Simulation summary

hexagonal Be3Ga (space group P-6m2, No. 187) was studied in LDA, where its density of states within about 0.2 eV of the Fermi level equals 0.187 states/eV per atom.
rhombohedral In4GaAsSb4 (space group R3m, No. 160) was studied in vdW-DF-cx, where its energy of formation equals -0.09 eV/atom.
Within PBE+D3(BJ), CdI2-type HfSe2 is found to have a shear modulus (Hill average) of 26.83 GPa, a Young's modulus (Hill average) of 64.52 GPa, an elastic constant C11 of 118.9 GPa, an elastic constant C12 of 22.84 GPa and an elastic constant C13 of 8.58 GPa.
Hf2TaTiO8 (space group Pm) was studied in MACE-MPA-0 (machine-learned potential), where its lowest optical phonon at the zone centre (negative if imaginary) equals 65.07 cm⁻¹.
Within GGA-PBEsol, monoclinic TiWTaC3 (space group C2/m, No. 12) is found to have a density of 12.00 g/cm³, a mean distance to the nearest neighbour of 2.163 Å, a lattice constant a of 5.334 Å, a lattice constant b of 9.259 Å, a lattice constant c of 5.333 Å and a β of the conventional cell of 109.5 °.
monoclinic AlB2N3 (space group C2/m, No. 12) (at 1 gigapascals) was studied in r2SCAN+rVV10, where its lattice constant a equals 13.43 Å, its lattice constant b equals 2.657 Å, its lattice constant c equals 8.007 Å, its density equals 2.502 g/cm³, its mean distance to the nearest neighbour equals 1.485 Å and its shortest distance from B to its first shell of neighbours equals 1.408 Å.
kesterite Cu2ZnSnSe4 (space group I-4) (+3% biaxial strain in the (100) plane) was studied in GGA-PBEsol, where its energy relative to the unstrained cell equals 8.202 meV/atom and its mean in-plane stress, positive in tension equals 1.948 GPa.
rhombohedral ordered Zr0.5Ti0.5N (space group R-3m, No. 166) (-1.2% (0001) biaxial strain) was studied in SevenNet-0 (machine-learned potential), where its volume equals 10.9 Å³/atom.
cubic Ca2AuAs (space group Fm-3m, No. 225) (+1.5% (110) biaxial strain) was studied in GGA-PBE, where its volume equals 24.6 Å³/atom.
Within vdW-DF2, monoclinic CrMo3O12 (space group Pm, No. 6) ([010] axis strained by +1%, remaining dimensions unchanged) is found to have a calculated band gap of 1.00 eV.
monoclinic Rb2K2Se3S3 (space group Cm, No. 8) was studied in PET-MAD-S 1.6 (machine-learned potential), where its bulk modulus equals 16 GPa.
Within LAK, cubic Mg4SnSiO8 (space group F-43m, No. 216) is found to have a calculated smallest direct gap of 4.241 eV.
In experiments on unstrained Cu2MnSnS4 (I-42m), the ordered moment is 4.28 μB (single crystal, for Mn, 2 K, single-crystal neutron diffraction). Within GGA-PBEsol, stannite Cu2MnSnS4 (space group I-42m, No. 121) (+2.25% biaxial strain in (001), no Poisson relaxation) is found to have a density of states within about 0.2 eV of the Fermi level of 0.141 states/eV per atom, a spin polarisation near the Fermi level of 18.70 %, a largest spin moment on one atom of 3.978 μB, an energy relative to the unstrained cell of 9.167 meV/atom and a mean in-plane stress, positive in tension of 3.343 GPa.
Mg2TiSiO6 (space group R3) was studied in SevenNet-l3i5+D3(BJ) (machine-learned potential), where its volume equals 9.6 Å³/atom.
Within vdW-DF, tetragonal BaPbHf2O6 (space group P4/mmm, No. 123) is found to have a mean electron mass of 0.68 m_e.
Within PBE0@PBE, rhombohedral ZrSnGeSi3N8 (space group R3m, No. 160) (+2.4% uniaxial deformation along [0001]) is found to have a calculated band gap of 2.64 eV.
Within r²SCAN, rhombohedral AuCuBr2 (space group R3m, No. 160) (at 1.5 gigapascals) is found to have a calculated smallest direct gap of 0.297 eV.
tetragonal BaSrHf2O6 (space group P4/mmm, No. 123) (-1.6% (110) biaxial strain) was studied in GGA-PBEsol, where its energy relative to the unstrained cell equals 7.586 meV/atom and its mean in-plane stress, positive in tension equals -6.471 GPa.
Within SevenNet-l3i5 (machine-learned potential), TaNiAl2 (space group I4/mmm) is found to have an elastic constant C11 of 135.7 GPa, an elastic constant C12 of 173.9 GPa, an elastic constant C13 of 94.49 GPa, an elastic constant C33 of 201.0 GPa and an elastic constant C44 of 28.31 GPa.
Within PET-MAD-S 1.6 (machine-learned potential), monoclinic IrNi3GeSi3 (space group Pm, No. 6) (-1.5% (001) biaxial strain) is found to have a volume of 12.8 Å³/atom.
monoclinic GaAl3B2As6 (space group Cm, No. 8) (-0.5% (001) biaxial strain) was studied in revPBE, where its hole mass (harmonic mean over directions) equals 0.219 m_e.
monoclinic ordered Sn0.5Si0.5O2 (space group Pc, No. 7) (+2% (001) biaxial strain) was studied in GGA-PBEsol, where its mean electron mass equals 0.62 m_e.
Within GGA-PBEsol, rhombohedral ordered Cd0.5Zn0.5Se (space group R3m, No. 160) (+1.5% (0001) biaxial strain) is found to have a lowest optical phonon at the zone centre (negative if imaginary) of 41.90 cm⁻¹.
Within r²SCAN, a two-dimensional (2D) nanosheet of ReSSe is found to have a density of states within about 0.2 eV of the Fermi level of 0.779 states/eV per atom.